{"formula": "CdSnP2", "sg": "P3m1", "case": "+0.5% uniaxial strain along [11-20]", "xc": "PBE+D3(BJ)", "calculated VBM–CBM gap [eV]": 0.00, "experimental value": "unstrained CdSnP2 (I-42d): band gap 1.17 eV"}
{"formula": "trigonal CoAuAl3", "sg": "P3m1, no. 156", "case": "-1% uniaxial strain along [0001]", "xc": "LDA", "calculated VBM–CBM gap [eV]": 0.00}
{"formula": "trigonal TaWS2Se2", "sg": "P3m1, no. 156", "case": "-1.5% uniaxial strain along [11-20]", "xc": "optB88-vdW", "calculated VBM–CBM gap [eV]": 0.00}
{"formula": "tetragonal Cd2SnMgO4", "sg": "P4mm, no. 99", "case": "at 10 GPa", "xc": "WC", "calculated VBM–CBM gap [eV]": 0.39}
{"formula": "Ga2AlPAs2", "sg": "P3m1", "case": "+2.4% uniaxial strain along [0001]", "xc": "PBE0@PBE", "calculated VBM–CBM gap [eV]": 2.08}
{"formula": "SnSSe", "sg": "P21/m", "case": "-1.6% biaxial strain in the (100) plane", "xc": "B3PW91", "calculated VBM–CBM gap [eV]": 1.64, "experimental value": "SnSSe (alloy, P-3m1): band gap 1.59 eV (nanostructure, diffuse reflectance)"}
{"formula": "Al2O3", "sg": "R-3", "xc": "HSE06@PBE", "calculated VBM–CBM gap [eV]": 7.47, "experimental value": "Al2O3 (α, R-3c): band gap 8.8 eV (300 K)"}
{"formula": "trigonal CsRbSnF6", "sg": "P3m1, no. 156", "xc": "PBE0", "calculated VBM–CBM gap [eV]": 8.57}
{"formula": "monoclinic KAg3Se2", "sg": "C2/m, no. 12", "case": "+2.4% biaxial strain in the (010) plane, other dimensions held", "xc": "PBE", "calculated VBM–CBM gap [eV]": 0.00, "experimental value": "unstrained KAg3Se2 (C2/m): optical gap 1.0 eV (roughly, an indirect gap, at an unstated temperature, by UV–vis spectroscopy)"}
{"formula": "orthorhombic Cu3TaAs2I2", "sg": "Cmm2, no. 35", "case": "+1.5% biaxial strain in the (010) plane, other dimensions held", "xc": "WC", "calculated VBM–CBM gap [eV]": 0.42}
{"formula": "Cs2LiVO4", "sg": "Cmc21", "xc": "PBE", "calculated VBM–CBM gap [eV]": 3.89, "experimental value": "optical gap 3.7 eV (at an unstated temperature, by diffuse reflectance, on a polycrystalline sample)"}
{"formula": "vacancy-ordered double perovskite Rb2SnBr6", "case": "-2.25% biaxial strain in the (001) plane", "xc": "HSE06@PBE", "calculated VBM–CBM gap [eV]": 2.12}
{"formula": "orthorhombic ordered Zr0.8Hf0.2O2", "sg": "Immm, no. 71", "case": "at 6 GPa", "xc": "optB88-vdW", "calculated VBM–CBM gap [eV]": 3.47}
{"formula": "rhombohedral SnPbSeTe", "sg": "R3m, no. 160", "case": "-3.6% uniaxial strain along [0001]", "xc": "HSE06", "calculated VBM–CBM gap [eV]": 0.22}
{"formula": "rutile-type NiF2", "case": "-1.6% biaxial strain in the (001) plane", "xc": "PBE+U", "calculated VBM–CBM gap [eV]": 4.69, "experimental value": "unstrained NiF2 (P42/mnm): band gap 9.0 eV"}
{"formula": "cubic Mg3P2", "sg": "Pn-3m, no. 224", "case": "+0.75% biaxial strain in the (111) plane", "xc": "HSE06@PBE", "calculated VBM–CBM gap [eV]": 1.75, "experimental value": "unstrained Mg3P2 (Ia-3): band gap 1.6 eV (approximate value)"}
{"formula": "zinc-blende AlP", "sg": "F-43m, no. 216", "case": "-1.6% uniaxial strain along [110]", "xc": "r2SCAN", "calculated VBM–CBM gap [eV]": 1.78, "experimental value": "unstrained AlP (sphalerite, F-43m): band gap 2.5 eV (298 K)"}
{"formula": "orthorhombic HfSn3O8", "sg": "Cmmm, no. 65", "xc": "GW (G0W0 from PBE)", "calculated VBM–CBM gap [eV]": 2.98}
{"formula": "2H-WS2", "sg": "P63/mmc", "xc": "HSE06@PBE", "calculated VBM–CBM gap [eV]": 1.47, "experimental value": "band gap 1.35 eV (layer-type)"}
{"formula": "orthorhombic Mg2NiCd2Zn", "sg": "F222, no. 22", "case": "-1% uniaxial strain along [100]", "xc": "PBEsol", "calculated VBM–CBM gap [eV]": 0.00}
{"formula": "Ga5AlP6", "sg": "P3m1", "case": "-0.5% biaxial strain in the (0001) plane", "xc": "AM05", "calculated VBM–CBM gap [eV]": 1.34}
{"formula": "delafossite CuRhO2", "sg": "R-3m", "case": "+2.4% biaxial strain in the (0001) plane", "xc": "PBE", "calculated VBM–CBM gap [eV]": 0.61, "experimental value": "CuRhO2 (R-3m): optical gap 1.9 eV (roughly, at an unstated temperature, by diffuse reflectance, on a powder)"}
{"formula": "2H-WSe2", "case": "+2.4% biaxial strain in the (0001) plane, other dimensions held", "xc": "HSE06@PBE", "calculated VBM–CBM gap [eV]": 1.28, "experimental value": "unstrained WSe2 (layered bulk crystal, P63/mmc): band gap 1.32 eV (scanning tunnelling spectroscopy)"}
{"formula": "triclinic Li4TeO5", "sg": "P-1, no. 2", "xc": "PBE0", "calculated VBM–CBM gap [eV]": 5.31}